First-principles data

## UB2C in R-3m
r²SCAN results
formation energy: -0.5 eV/atom

## monoclinic IrPd5Te4 in C2
r²SCAN results
formation energy: -0.3 eV/atom

## Rh5In3 in Cmmm
r²SCAN results
formation energy: -0.3 eV/atom

## orthorhombic Pt2Ta in Cmcm
r²SCAN results
formation energy: -0.8 eV/atom

## monoclinic Fe3Te4 in C2/c
r²SCAN results
formation energy: 0.0 eV/atom

## tetragonal CrCoMgO4 in P4122
r²SCAN results
formation energy: -2.2 eV/atom

## rhombohedral Cr5O12 in R-3
r2SCAN+U results
formation energy: -1.8 eV/atom
expt.: Cr5O12 (Pbcn): formation enthalpy -2935.1 kJ/mol (298 K)

## AlMoB MAB phase
r²SCAN results
formation energy: -0.5 eV/atom
expt.: formation enthalpy -132 kJ/mol, or -0.456 eV/atom (layered orthorhombic AlMoB, ceramic, 298 K, thermal analysis and calorimetry with literature data for MoB and Al)

## rhombohedral W6CdPb2S14Cl14 in R-3
HSE06+D3 results
formation energy: -0.8 eV/atom

## hexagonal PtCs2Ge3 in P-62m
r2SCAN+rVV10 results
formation energy: -0.3 eV/atom

## monoclinic ordered Zn2Ge0.75Si0.25O4 in P2
r²SCAN results
formation energy: -1.9 eV/atom

## stibnite-type BiSbSe3
vdW-DF-cx results
formation energy: -0.3 eV/atom